Calculated properties

PET-MAD-S 1.6 (machine-learned potential) gives Hf$_{2}$TiN$_{3}$ (Immm, No. 71) ((010) in-plane biaxial strain of +3%) a volume of 11.6 Å³ per atom. DFT (PBEsol) predicts that Hf3Ti5N8 (P2/m) (+3% biaxial strain in the (001) plane) has a volume of 10.5 Å³ per atom. DFT (PBEsol) gives InAu2Sb3 (P3m1) a volume of 29.2 Å³ per atom. rSCAN gives CsCl-type NiAl ((111) in-plane biaxial strain of -1.5%) a volume of 11.4 Å³ per atom. Measurements on unstrained NiAl (Pm-3m) find a volume of 11.96 Å³/atom (diffraction). r2SCAN+rVV10 gives monoclinic InSe a volume of 26.8 Å³ per atom. DFT (PBE) predicts that Pb$_{2}$Si (Imm2, No. 44) has a volume of 34.9 Å³ per atom. r2SCAN+D3(BJ)-ATM predicts that Ba$_{2}$AlSbO$_{6}$ (P4/mmm, No. 123) has a volume of 12.8 Å³ per atom. PET-MAD-S 1.6 (machine-learned potential) gives ZrNF (F$\bar{4}$3m, No. 216) a volume of 11.5 Å³ per atom. DFT (PBE) gives Ba2HgB2O6 (R-3m) (at 7.5 GPa) a volume of 13.4 Å³ per atom. DFT (PBEsol) gives B$_{2}$PN (P$\bar{4}$m2, No. 115) ((001) in-plane biaxial strain of -0.8%) a volume of 8.5 Å³ per atom. DFT (PBE) gives LiTi3O4 (Cmmm) (at 15 GPa) a volume of 8.7 Å³ per atom. DFT (PBEsol) gives cubic CsSnI$_{3}$ a volume of 46.7 Å³ per atom. In experiments on CsSnI3 (Pnma), the volume is 43.59 Å³/atom (300 K, diffraction). DFT (r2SCAN) gives Sr2TiSnO6 (P4/mmm) a volume of 12.7 Å³ per atom. DFT (LDA) predicts that MgIn$_{2}$Se$_{4}$ (Fd$\bar{3}$m, No. 227) has a volume of 25.5 Å³ per atom. DFT (PBEsol) predicts that hexagonal diamond Si ([0001] axis strained uniaxially by +0.8%) has a volume of 20.1 Å³ per atom. Experiment gives unstrained Si (Fd-3m) a volume of 20.02 Å³/atom (298 K, diffraction). DFT (PBEsol) predicts that SnPtS3Se (Ima2) has a volume of 22.6 Å³ per atom. DFT (PBEsol) predicts that Cs$_{2}$SeBr$_{6}$ (Fm$\bar{3}$m, No. 225) has a volume of 33.8 Å³ per atom. PET-OMat-S (machine-learned potential) gives SnGe (F$\bar{4}$3m, No. 216) (at 1.5 gigapascals) a volume of 29.1 Å³ per atom. DFT (LDA) predicts that β-TiPt has a volume of 15.1 Å³ per atom. When TiPt (Pm-3m) is measured, the volume is 16.26 Å³/atom (diffraction). PET-MAD-S 1.6 (machine-learned potential) predicts that NaInCl$_{4}$ (R$\bar{3}$m, No. 166) has a volume of 24.0 Å³ per atom. DFT (PBEsol) predicts that CuInSiO$_{4}$ (I2$_{1}$2$_{1}$2$_{1}$, No. 24) (at 3 gigapascals) (remark: doubtful: it relaxed to a cell whose proportions differ from the given one's by over 8%) has a volume of 11.3 Å³ per atom. DFT (PBE) gives K$_{4}$ZnP$_{2}$ (R$\bar{3}$m, No. 166) ((0001) in-plane biaxial strain of +0.5%) a volume of 35.0 Å³ per atom. Measurements on unstrained K4ZnP2 (R-3m) find a volume of 34.53 Å³/atom (diffraction). DFT (PBE) gives InGaTe$_{2}$ (I222, No. 23) a volume of 31.2 Å³ per atom. MACE-MPA-0 (machine-learned potential) gives Hg$_{2}$SSe (R$\bar{3}$m, No. 166) a volume of 23.3 Å³ per atom.